Calculated properties

We ran r²SCAN on the (11-20) face of cadmium mercury telluride CdHg3Te4 [R3m, rhombohedral] (4.6 Å thick film) and found that its calculated band gap is 1.7 eV. We ran HSE06+D3(BJ) on an ultrathin sheet of Sn3Ge2S5Se5 [Cm, monoclinic] (number of layers: 2) and found that its calculated band gap is 0.9 eV. When bulk ScAgO2 (R-3m) is measured, the optical gap is 3.8 eV (powder, diffuse reflectance). When the (11-20) surface of delafossite ScAgO2 [R-3m] (6.4 Å film) is calculated with HSE, the calculated band gap is 3.6 eV. When NbAu2 [P6/mmm] is calculated with HISS, the calculated band gap is 0.0 eV. We ran HISS on HfTi4C2N3 [I4mm] and found that its calculated band gap is 0.0 eV. We ran DD-PBE0 on Al2GeTe [I-42d, tetragonal] and found that its calculated band gap is 1.5 eV. We ran HSE on the (100) face of yttrium cobalt aluminum carbide YCo2AlC [Cmcm, orthorhombic] (3.8 Å thick film) and found that its calculated band gap is 0.0 eV. We ran HISS on the (010) surface of TiRu6Al5 [Cmmm] (6.3 Å film) and found that its calculated band gap is 0.0 eV. When the La-Y-Ag-Al compound LaY2Ag6Al6 [Fmmm, orthorhombic] is calculated with HSE, the calculated band gap is 0.0 eV. Measurements on AgInSe2 (I-42d) find a band gap of 1.18 eV. We ran mBJ on chalcopyrite AgInSe2 [I-42d] and found that its calculated band gap is 1.0 eV. We ran HSE on the (11-20) surface of Ti2Ni3Si4 [P-3m1] (7.6 Å film) and found that its calculated band gap is 0.0 eV. When an ultrathin sheet of hafnium titanium telluride HfTi2Te6 [P-31m, trigonal] (number of layers: 4) is calculated with HISS, the calculated band gap is 0.0 eV.